First-principles data

| Compound | Space group | observed | Method | Remark | V/N [Å³ per atom] |
|---|---|---|---|---|---|
| tungsten oxytetrachloride | I4, tetragonal | volume = 23.94 Å³/atom (diffraction) | BEEF-vdW | - | 27 |
| pyrochlore neodymium zirconate | - | volume = 13.86 Å³/atom (diffraction) | HSE06+D3 | - | 14 |
| Rb2In2(Te4O10)(TeO3)2 | P-1 | volume = 17.27 Å³/atom (298 K, diffraction) | HSE06 | - | 18 |
| Pb<sub>2</sub>(VO)<sub>3</sub>(SeO<sub>3</sub>)<sub>5</sub> | Pnma, orthorhombic | volume = 14.74 Å³/atom (293 K, diffraction) | revPBE+D3 | D3 may have made this false | 15 |
| Bi<sub>3</sub>(TeO<sub>6</sub>)(BO<sub>3</sub>) | P6<sub>3</sub>, hexagonal | volume = 13.97 Å³/atom (293 K, diffraction) | LDA | - | 13 |
| rock-salt quicklime | - | volume = 13.92 Å³/atom (298 K, diffraction) | PBEsol, at 300 K with vibrations, on the crystal relaxed again in that | - | 14 |
| cubic praseodymium dihydride | - | volume = 13.99 Å³/atom (diffraction) | LDA | - | 14 |
| tetragonal TlInSe2 | I4/mcm | volume = 27.90 Å³/atom (diffraction) | BLYP | - | 33 |
| cubic SrTiO3 | Pm-3m | volume = 11.91 Å³/atom (diffraction) | SCAN | - | 12 |
| La<sub>5</sub>Si<sub>3</sub> | I4/mcm, tetragonal | volume = 28.05 Å³/atom (diffraction) | PBE0 | - | 28 |
| tetragonal magnesium fluoride | - | volume = 10.88 Å³/atom (diffraction) | PBE | - | 11 |
| hexagonal cadmium sulphide | - | volume = 25.12 Å³/atom (diffraction) | HSE06 | - | 26 |
| L12 CoPt<sub>3</sub> | - | volume = 14.06 Å³/atom (diffraction) | revTPSS | - | 14 |
| alpha-tin monoselenide | - | SnSe (Fm-3m): volume = 27.27 Å³/atom (diffraction) | SCAN | - | 28 |
| Pb<sub>3</sub>Bi(PO<sub>4</sub>)<sub>3</sub> | Cc, monoclinic | - | revTPSS | - | 15 |
| Cs<sub>2</sub>Ba<sub>3</sub>(P<sub>2</sub>O<sub>7</sub>)<sub>2</sub> | P2<sub>1</sub>2<sub>1</sub>2<sub>1</sub>, orthorhombic | volume = 17.60 Å³/atom (296 K, diffraction) | BEEF-vdW | - | 19 |
| HoAu<sub>3</sub> | Pmmn, orthorhombic | volume = 19.13 Å³/atom (diffraction) | SCAN | - | 19 |
| SrSn<sub>2</sub>Se<sub>4</sub> | Fdd2, orthorhombic | volume = 28.99 Å³/atom (293 K, diffraction) | BEEF-vdW | it relaxed far from the starting structure | 33 |
| TaMn<sub>2</sub> | P6<sub>3</sub>/mmc, hexagonal | volume = 13.26 Å³/atom (diffraction) | HSE06+D3 | - | 15 |
| B1 lanthanum antimonide | - | volume = 34.17 Å³/atom (diffraction) | revPBE | - | 36 |
| Ba2GdInTe5 | Cmc21 | volume = 35.32 Å³/atom (153 K, diffraction) | r²SCAN+rVV10 | - | 36 |
| cubic Laves phase YIr<sub>2</sub> | - | volume = 17.75 Å³/atom (diffraction) | revTPSS | - | 18 |
| niobium triselenide | P2<sub>1</sub>/m, monoclinic | volume = 21.24 Å³/atom (diffraction) | rVV10 | - | 23 |
| VCo<sub>3</sub> | P6<sub>3</sub>/mmc, hexagonal | VCo3 (P6/mmm): volume = 11.21 Å³/atom (diffraction) | PBE+D3 | - | 10 |